DFT results

PtTi in P4/mmm, tetragonal / EAM (force field) / energy relative to the P213 structure: -106.3 meV/atom
carbon diselenide (CSe₂) in P4₂/mnm, tetragonal / GW (G0W0 from HSE06) / calculated smallest direct gap: 4.536 eV
LiSc₂RuO₆ in C2/m, monoclinic / SevenNet-l3i5 (machine-learned potential) (remark: without LO-TO splitting) / highest zone-center phonon: 673 cm⁻¹
Ir₄Zn₃Si in I4/mmm, tetragonal / PET-MAD-S 1.6 (machine-learned potential) / lowest optical phonon at the zone centre (negative if imaginary): 84.50 cm⁻¹
BGa2Sb3As6 in P3m1 / DFT-LDA / density of states within about 0.4 eV of the Fermi level: 0.288 states/eV per atom
NbP2 in C2/m, +2% biaxial strain in the (001) plane / PET-MAD-S 1.6+D3(BJ) (machine-learned potential) / energy relative to the unstrained cell: 9.835 meV/atom / mean in-plane stress, positive in tension: 4.828 GPa
C₁₆H₁₀HgN₄S₄ in C2, monoclinic / DFT-LDA / calculated smallest direct gap: 2.077 eV
RbCrVCl₆ in P3̄1c, trigonal, biaxially strained by +1% in the (0001) plane / WC / largest spin moment on one atom: 3.018 μB
ordered Ti₂PdSi₁.₅Ge₀.₅ in Amm2, orthorhombic / r2SCAN meta-GGA / volume: 15.0 Å³ per atom
Bi₂Se₅ in C2/m, monoclinic / rev-vdW-DF2 / volume: 29.8 Å³ per atom
MgLaAu₂Zn₂ in C2/m, monoclinic / r2SCAN meta-GGA / lattice constant a: 7.769 Å / lattice constant b: 4.486 Å / lattice constant c: 7.052 Å / density: 9.295 g/cm³ / mean distance to the nearest neighbour: 2.764 Å / β of the conventional cell: 90.07 °
Ti₇Ru in I4/mmm, tetragonal / DFT (PBEsol) / lowest optical phonon at the zone centre (negative if imaginary): 91.93 cm⁻¹
CuGeAsSe in R3m, rhombohedral / DFT (PBEsol) / volume: 21.5 Å³ per atom
ScRuAl₅ in P4/mmm, tetragonal / r2SCAN meta-GGA / lattice constant a: 4.204 Å / lattice constant c: 6.710 Å / density: 3.933 g/cm³ / mean distance to the nearest neighbour: 2.613 Å
BiSbTe₂Se₂ in Cm, monoclinic / DFT (PBEsol) (remark: doubtful) / hole mass (harmonic mean over directions): 0.130 m_e
NbRhCo₄ in F4̄3m, cubic, tetrahedral spin order / DFT (PBEsol) (remark: doubtful) / energy relative to the parallel start: 73.12 meV per Co atom
C4H12I4N2 in P-1, at 3 GPa / HSE06+D3 / calculated band gap: 2.65 eV
B19 TiAu in Pmma, orthorhombic, [010] axis strained uniaxially by +1.5% / DFT (PBEsol) / density of states within about 0.2 eV of the Fermi level: 0.972 states/eV per atom / mean Fermi velocity: 3.039 10⁵ m/s / spin polarisation near the Fermi level: 10.29 % / largest spin moment on one atom: 0.464 μB / energy relative to the unstrained cell: 1.050 meV/atom / uniaxial stress, positive in tension: 1.221 GPa; vs lab value: unstrained TiAu (orthorhombic Pmma): ordered moment 0.15 μB (for Ti, neutron diffraction)
Mg2Hg3ZnS6 in P3m1 / DFT (PBEsol) / density: 5.362 g/cm³ / mean distance to the nearest neighbour: 2.453 Å / lattice constant a: 4.049 Å / lattice constant c: 19.81 Å / mean distance from the Mg site to its 4 nearest neighbours: 2.451 Å
CoNi₂Zn in P4/mmm, tetragonal / DFT-LDA / density of states within about 0.2 eV of the Fermi level: 0.925 states/eV per atom / mean Fermi velocity: 2.907 10⁵ m/s / spin polarisation near the Fermi level: -56.05 % / largest spin moment on one atom: 1.613 μB
Ru₃Ni₅ in Cmmm, orthorhombic / SCAN / density of states within about 0.2 eV of the Fermi level: 1.448 states/eV per atom
SrMgSn₂Se₄ in Cmmm, orthorhombic / r2SCAN meta-GGA / formation energy: -1.13 eV per atom
ZrVS3Se in Pm, -0.75% uniaxial strain along [010] / HISS (remark: doubtful: the run may have ended in a false, metastable or unconverged electronic or spin state) / largest spin moment on one atom: 1.712 μB
TiVPd₄ in C2/m, monoclinic / WC / density of states within about 0.2 eV of the Fermi level: 0.904 states/eV per atom
C₃H₆N₈O₆ in P1̄, triclinic, under an applied pressure of 2 GPa / PBEsol+D3(BJ) (remark: doubtful) / hole mass (harmonic mean over directions): 4.279 m_e
Sc₂ZrPd in P4/mmm, tetragonal, biaxially strained by -1% in the (001) plane / PET-OMAD-S (machine-learned potential) / volume: 19.9 Å³ per atom
UCoGa in P6̄2m, hexagonal / DFT (PBEsol) / volume: 15.7 Å³ per atom
Sr₂Ti₂P₂OF₂ in I4/mmm, tetragonal / r2SCAN meta-GGA / volume: 17.1 Å³ per atom
HfRhPb in Pnma, orthorhombic / HSE06 hybrid DFT / calculated band gap: 0.00 eV
Y3SiN in Pm-3m, on the lattice of Y3GeN / WC / density of states within about 0.2 eV of the Fermi level: 0.552 states/eV per atom
ordered Ge₀.₈₇₅Sn₀.₁₂₅ in P4̄3m, cubic / SCAN (remark: doubtful: it includes the strain energy of another functional's geometry) / formation energy: 0.04 eV per atom
KAg₂PCl₆ in R3, rhombohedral / r2SCAN meta-GGA (remark: doubtful: it relaxed to a cell whose proportions differ from the given one's by over 8%) / electron effective mass: 1.65 electron masses